Simulation summary

With hybrid DFT (HSE06), we obtain for IrSi3As2 (P1) a computed band-gap energy of 1.03 eV.
With hybrid DFT (HSE06), we obtain for Ca<sub>3</sub>Pu<sub>2</sub>MoN<sub>6</sub> (C2/m, monoclinic) a computed band-gap energy of 0.79 eV.
Calculations on TlInPaCl6 (P-31c) with hybrid DFT (HSE06) yield a computed band-gap energy of 3.38 eV.
Calculations on Ni4O(PO4)2 (P21/c) with hybrid DFT (HSE06) yield a computed band-gap energy of 4.36 eV.
Calculations on (NH<sub>4</sub>)<sub>2</sub>NaAlF<sub>6</sub> (Fm-3m, cubic) with GW (G₀W₀@r2SCAN) yield a computed band-gap energy of 11.76 eV.
Calculations on HfPtAl<sub>2</sub> (Cmcm, orthorhombic) with DFT (r2SCAN) yield a computed band-gap energy of 0.00 eV.
With hybrid DFT (HSE06), we obtain for Cs3KRe2O8 (C2/m) a computed band-gap energy of 2.24 eV.
With hybrid DFT (HSE06), we obtain for GdTbCu2O2Te2 (P4mm) (remark: 4f levels left out) a computed band-gap energy of 2.18 eV.
With hybrid DFT (HSE06), we obtain for Pb2YSbO6 (C2/c) a computed band-gap energy of 3.95 eV.
Calculations on CsRb<sub>2</sub>OsBr<sub>8</sub> (P-1, triclinic) with r2SCAN+rVV10 yield a computed band-gap energy of 0.00 eV.
With hybrid DFT (HSE06), we obtain for AgHg2InS4 (Cm) a computed band-gap energy of 0.69 eV.
Calculations on PmZn<sub>3</sub>P<sub>3</sub> (P6<sub>3</sub>/mmc, hexagonal) with hybrid DFT (HSE06) (remark: 4f levels left out) yield a computed band-gap energy of 0.55 eV.
With hybrid DFT (HSE06), we obtain for K<sub>2</sub>Na(O<sub>2</sub>)<sub>2</sub> (Ibam, orthorhombic) a computed band-gap energy of 0.33 eV.
With hybrid DFT (HSE06), we obtain for Ag<sub>3</sub>TeI (R3, rhombohedral) a computed band-gap energy of 1.60 eV.
With hybrid DFT (HSE06), we obtain for Cs<sub>2</sub>NaAgF<sub>6</sub> (Fm-3m, cubic) a computed band-gap energy of 2.82 eV.
With r2SCAN+rVV10, we obtain for C15H14F2N2Si (P-1) a computed band-gap energy of 1.99 eV.
With hybrid DFT (HSE06), we obtain for NbIrSi (Pnma) a computed band-gap energy of 0.00 eV.
Calculations on BiAcCs$_2$S$_4$ (#10) with hybrid DFT (HSE06) yield a computed band-gap energy of 2.51 eV.
Calculations on NbPt<sub>2</sub>Se<sub>3</sub> (P2<sub>1</sub>/m, monoclinic) with hybrid DFT (HSE06) yield a computed band-gap energy of 0.00 eV.
With hybrid DFT (HSE06), we obtain for Mg₃₀NbO₃₂Zn (No. 123) a computed band-gap energy of 2.02 eV.
Calculations on RbCaPu<sub>2</sub>Cl<sub>8</sub> (P2/m, monoclinic) with hybrid DFT (HSE06) yield a computed band-gap energy of 0.00 eV.
With hybrid DFT (HSE06), we obtain for ordered Sn<sub>0.75</sub>Ge<sub>0.25</sub>S (Pm, monoclinic) a computed band-gap energy of 1.13 eV. As measured, Sn0.75Ge0.25S (Pnma) has a band gap of 1.27 eV (nanostructure, diffuse reflectance).
Calculations on Li2Ti6O13 (C2/m) with hybrid DFT (HSE06) yield a computed band-gap energy of 4.63 eV. In experiments on Li2Ti6O13 (C2/m), the band gap is 3.52 eV (powder).
With r2SCAN+rVV10, we obtain for BaMg<sub>2</sub>Sb<sub>2</sub> (Pnma, orthorhombic) a computed band-gap energy of 1.07 eV.